{"formula": "cubic Sr₄O₃", "sg": "P4̄3m", "xc": "LDA", "calculated min. direct gap [eV]": 0.653}
{"formula": "chalcopyrite magnesium silicon arsenide", "case": "at p = 1 GPa", "xc": "B1WC", "calculated min. direct gap [eV]": 1.853, "measured": "MgSiAs2 (I-42d) at ambient pressure: optical gap 1.83 eV (at an unstated temperature)"}
{"formula": "trigonal Ca₂MgO₃", "sg": "P3̄m1", "xc": "HSE06", "calculated min. direct gap [eV]": 5.931}
{"formula": "orthorhombic LaScSe₃", "sg": "Pnma", "xc": "HSE06", "calculated min. direct gap [eV]": 2.256, "hole effective mass mh* harmonically averaged over directions [m0]": 0.370}